We ran DFT (r2SCAN) on monoclinic HfSnS$_3$O [Cm, no. 8] (+3.6% strain applied along the [010] axis) and found that its theoretical VBM–CBM gap is 0.82 eV.
We ran SCAN on tetragonal SnRuSr2O6 [P4/mmm] (pressure: 8 GPa) (remark: not the ground state) and found that its DOS near E$_F$ (about ±0.2 eV) is 0.172 states/eV per atom.
We ran DFT (PBEsol) on fcc Fe (remark: not the ground state; doubtful) and found that its atomic volume is 9.9 Å³ per atom. When it is measured, the volume is 11.89 Å³/atom (diffraction).
When MnZn5O6 [P3m1] (-1.5% uniaxial strain along [11-20]) is calculated with DFT (PBE), the DOS near E$_F$ (about ±0.4 eV) is 0.058 states/eV per atom, the electron spin polarization in an energy window around E$_F$ is 66.80 %, the maximum atom-resolved spin moment is 4.316 μ_B, the elastic strain energy is 0.995 meV atom⁻¹ and the axial stress under uniaxial loading (tensile positive) is -1.586 GPa.
We ran EAM (force field) on hexagonal Co$_6$PtNi [P-6m2, no. 187] and found that its stiffness matrix element C44 is 66.74 GPa, its polycrystalline Poisson's ratio ν (Hill average) is 0.349, its longitudinal wave velocity of the polycrystalline aggregate is 5.059 km s⁻¹, its shear sound speed (polycrystalline) is 2.433 km s⁻¹ and its elastic Debye temperature θ$_D$ is 362.3 K.
When rhombohedral YGaO$_3$ [R3c, no. 161] is calculated with DFT (PBE), the atomic volume is 11.7 Å³ per atom.
We ran GFN1-xTB (tight binding) on wurtzite GaAs [P63mc] (-1.2% biaxial strain in the (0001) plane) and found that its elastic strain energy is 2.646 meV atom⁻¹ and its average of the two in-plane principal stresses (tension taken as positive) is -1.538 GPa.
When anatase HfO$_2$ (-1% (001) biaxial strain) is calculated with DFT (PBEsol), the m$_e$* is 0.60 m_0.
We ran PBE+D3 on monoclinic InTe [C2/m, no. 12] (-1.5% (001) biaxial strain) (remark: doubtful: the gap is so narrow that the bands may be crossed or inverted) and found that its theoretical VBM–CBM gap is 0.12 eV. In experiments on unstrained InTe (tetragonal TlSe-type, I4/mcm), the band gap is 0.4 eV (77 K, scanning tunnelling spectroscopy).
When rhombohedral CuAlO$_2$ [R3m, no. 160] is calculated with SevenNet-l3i5 (machine-learned potential) (remark: without LO-TO splitting), the highest Γ-point phonon frequency is 719 cm-1. Experiment gives CuAlO2 (delafossite, R-3m) a highest zone-centre phonon of 767 cm⁻¹ (powder, Raman spectroscopy).
We ran DFT (r2SCAN) on orthorhombic BaSrSnZrO$_6$ [Pmmm, no. 47] and found that its theoretical minimum direct band gap is 4.435 eV.
When Pb2ScNbO6 [P4/mmm] (on the lattice of Ca2ScNbO6) is calculated with DFT (r2SCAN) (remark: doubtful), the m$_e$* is 0.46 m_0.
When monoclinic ordered Ta$_{0.5}$Nb$_{1.5}$Se$_3$ [Pm, no. 6] (+1% (001) biaxial strain) is calculated with DFT (PBEsol), the atomic volume is 19.7 Å³ per atom.
When monoclinic ordered Ga$_{0.5}$Al$_{0.5}$Bi [Cm, no. 8] is calculated with DFT (PBE), the theoretical VBM–CBM gap is 0.00 eV.
We ran DFT (PBEsol) on rhombohedral NbAg [R-3m, no. 166] and found that its formation energy per atom is 0.27 eV atom⁻¹.
We ran DFT (PBE) on ZrGeO4 [Cmmm] and found that its formation energy per atom is -2.43 eV atom⁻¹.
We ran DFT (LDA) on β-InSe (at 1 GPa) and found that its theoretical VBM–CBM gap is 0.23 eV. As measured, InSe (P63/mmc) at ambient pressure has a band gap of 1.34 eV (single crystal, 17 K, optical absorption edge).
We ran MACE-MPA-0 (machine-learned potential) on tetragonal PrPdInO$_4$ [I4mm, no. 107] (remark: without LO-TO splitting) and found that its highest Γ-point phonon frequency is 598 cm-1.
We ran DFT (r2SCAN) on monoclinic ordered NiGe$_{0.25}$Si$_{0.75}$ [Pm, no. 6] (remark: doubtful: it includes the strain energy of another functional's geometry) and found that its formation energy per atom is -0.41 eV atom⁻¹.
When rhombohedral ordered Sn$_{0.5}$Ge$_{0.25}$Si$_{0.25}$ [R3m, no. 160] (at 0.5 GPa) is calculated with PBEsol0, the theoretical minimum direct band gap is 1.098 eV.
We ran DFT (PBEsol) on Ru (biaxially strained by -3.6% in the (11-20) plane, cell otherwise fixed) and found that its lowest zone-centre optic mode frequency (negative when imaginary) is 228.5 cm-1.
We ran DFT (PBE) on a sheet of Sb2SeTe2 (+1.5% biaxial strain in its plane) and found that its m$_e$* is 0.10 m_0.
We ran DFT (PBEsol) on monoclinic BiSbSeTe$_2$ [Cm, no. 8] and found that its formation energy per atom is -0.21 eV atom⁻¹.
When tetragonal GeGa$_2$Se$_2$Te$_2$ [I-4m2, no. 119] is calculated with SevenNet-0 (machine-learned potential), the atomic volume is 26.2 Å³ per atom.